First-principles data

crystal; symmetry; case; experimental value; method; remark; result
orthorhombic lanthanum scandate; Imma; -; -; HSE; without LO-TO splitting; highest-frequency Γ mode without LO–TO splitting 699 cm⁻¹
monoclinic iron gallium germanide (Fe2Ga2Ge); C2/m; -; -; r²SCAN; not the ground state; "average DOS within approximately ±0.4 eV of the Fermi level 0.536 states/eV per atom; near-EF spin polarization -37.31 %; largest atomic spin magnetic moment 2.365 μ_B"
tetragonal cesium zinc bismuth arsenide (CsZn4BiAs2); P4/mmm; -2% uniaxial strain parallel to [001]; -; GGA-PBEsol; without LO-TO splitting; highest-frequency Γ mode without LO–TO splitting 206 cm⁻¹
tetragonal LaNaOS; P4/nmm; -; -; BEEF-vdW; -; formation energy from the elements -2.40 eV atom⁻¹
orthorhombic ordered Mg0.5Zn0.5O; Cmmm; at 1.5 GPa; Mg0.5Zn0.5O (alloy, P63mc): band gap 4.5 eV (film); HSE; -; theoretical lowest direct band-gap energy E_dir 3.814 eV
tetragonal ordered Cd0.8Zn0.2Se; I-4m2; -; -; HSE; -; formation energy from the elements -0.78 eV atom⁻¹
Ga3AlPN3; Pm; -1.6% uniaxial strain along [100]; -; HSE; -; "theoretical lowest direct band-gap energy E_dir 0.831 eV; ΔE vs. the undeformed cell 3.102 meV per atom; σ (uniaxial, tension positive) -4.725 GPa"
rhombohedral ordered Ca0.5Sr0.5I0.5Cl1.5; R3m; -; -; GGA-PBEsol; -; formation energy from the elements -2.31 eV atom⁻¹
Sr2ScNbO6; Fm-3m; on the lattice of Ba2ScNbO6; -; HSE; -; "average distance from each atom to its closest neighbor 2.187 Å; mean distance between the strontium site and the 12 closest atoms 2.904 Å"
orthorhombic NbVRh2Pt2Zn2; C222; -; -; SevenNet-0 (machine-learned potential); -; "polycrystalline transverse sound velocity 1.675 km s⁻¹; θD from elastic constants 230.0 K"
orthorhombic Ca-Mg-In-Zn compound Ca2MgIn3Zn4; C222; -; -; r²SCAN; -; formation energy from the elements -0.32 eV atom⁻¹
SnZrI6; R-3; -; -; r2SCAN+D3(BJ); -; "min. optical phonon freq. at Γ (imag. as negative) 30.70 cm⁻¹; ε∞ (isotropic average) 7.594; zero-frequency electronic refractive index (directional average) 2.756"
tetragonal Pt-Pd-Li-Ag compound Pt4Pd6LiAg; I4/mmm; -; -; r²SCAN; -; "D_calc 14.12 g/cm3; average distance from each atom to its closest neighbor 2.761 Å; a-axis lattice constant 3.905 Å; c-axis lattice parameter 23.65 Å; mean distance between the silver site and the 12 closest atoms 2.773 Å"
monoclinic SrOBr; C2/m; -; -; HSE06+D3; -; mean distance between the strontium site and the 4 closest atoms 2.592 Å
orthorhombic Ag-Pd-In-Bi compound AgPdIn2Bi2; F222; -; -; LAK; doubtful: it includes the strain energy of another functional's geometry; formation energy from the elements 0.04 eV atom⁻¹
monoclinic ordered Y3Zn2In0.5Ga0.5; C2/m; -; -; BEEF-vdW; -; formation energy from the elements -0.44 eV atom⁻¹
monoclinic ordered Sn0.375Si0.125Ge0.5; Cm; -; -; GGA-PBEsol; without LO-TO splitting; highest-frequency Γ mode without LO–TO splitting 332 cm⁻¹
orthorhombic strontium manganese oxide (Sr2MnO3); Immm; -; -; PBEsol+DMFT; -; "largest screened d-shell local moment in the paramagnetic phase 4.571 μ_B; max. instantaneous d moment 4.615 μ_B"
monoclinic ordered CsAuTe0.5Se2.5; C2; -; -; GGA-PBEsol; -; "polycrystalline longitudinal sound velocity 2.078 km s⁻¹; polycrystalline transverse sound velocity 1.099 km s⁻¹; θD from elastic constants 116.3 K"
rhombohedral Ba2CaB2O6; R-3m; -; -; GGA-PBEsol; -; formation energy from the elements -2.93 eV atom⁻¹
cubic Ta-Rh-Pb compound TaRhPb; F-43m; -; -; MS-PBEl; -; theoretical lowest direct band-gap energy E_dir 1.656 eV
Cd5MgS5Se; P3m1; -; -; PET-MAD-S 1.6 (machine-learned potential); -; "orientation-averaged phonon thermal conductivity at room temperature 7.809 W/m-K; phonon thermal conductivity perpendicular to the c-axis at room temperature 8.272 W/m-K; c-axis phonon thermal conductivity κph at room temperature 6.884 W/m-K; mean κ_lat of the monoisotopic crystal at room temperature 8.107 W/m-K"
tetragonal ordered Mg0.5Cd0.5SiP2; I-4; -; -; MS-B86bl; -; theoretical band gap 1.78 eV
ZrSnO4; Cmmm; at 4 GPa; -; rigid-ion Morse (force field); -; V/N 12.2 Å³ per atom